Computed values

BaGe4 (I4/mmm, tetragonal) by GGA-PBE → volume 25.7 Å³ per atom
B1 CdTe by RPBE → volume 30.0 Å³ per atom; vs expt.: CdTe (F-43m): volume 34.01 Å³/atom (diffraction)